Crystal; Symmetry; Method; Bulk modulus B [GPa]; experiment
bixbyite Sc2O3; -; r²SCANh; 187; bulk modulus 154 GPa
1T-TiSe2; P-3m1; SCAN; 29; -
dwornikite (NiSO4·H2O); -; RPBE, Reuss's bound, as under hydrostatic pressure; 48; bulk modulus 63.4 GPa (single crystal, single-crystal XRD in a diamond-anvil cell to 2.3 GPa)
KI; Fm-3m; vdW-DF-cx; 11; bulk modulus 11.7 GPa (rocksalt, 293 K)